Calculated properties

* NbNi2Al (Fm-3m): r²SCAN V/N 13.1 A^3/atom
* tetragonal CoNiCu (I4mm): GGA-PBEsol V/N 10.7 A^3/atom
* monoclinic Hg₃ZnS₃Se (Pm): PET-MAD-S 1.6 (machine-learned potential) V/N 25.2 A^3/atom
* monoclinic Sc₂TaNbRu₄Si₄ (Pm): GGA-PBE V/N 15.4 A^3/atom
* nantokite (copper monochloride): DFT-LDA V/N 17.6 A^3/atom; vs expt.: volume 19.90 Å³/atom (diffraction)
* cubic ordered Si₀.₅Sn₀.₅ (F4̄3m): GFN1-xTB (tight binding) V/N 27.4 A^3/atom
* LaGaO3 (Pm-3m): SevenNet-l3i5 (machine-learned potential) V/N 12.0 A^3/atom; vs expt.: LaGaO3 (Pnma): volume 11.78 Å³/atom (diffraction)
* ilmenite sodium metaantimonate (R3̄): PET-MAD-S 1.6 (machine-learned potential) V/N 13.0 A^3/atom; vs expt.: volume 12.92 Å³/atom (diffraction)
* CuAu-I-type GaSb₀.₅As₀.₅: GGA-PBEsol V/N 25.5 A^3/atom
* monoclinic Mo₃Co₃Sn₂Si₂ (Pm): GGA-PBEsol V/N 15.0 A^3/atom
* Be2GaTi3 (P-3m1): MACE-MPA-0 (machine-learned potential) V/N 13.6 A^3/atom
* zinc-blende aluminum monophosphide (F4̄3m): PET-OMAD-S+D3(BJ) (machine-learned potential) V/N 20.0 A^3/atom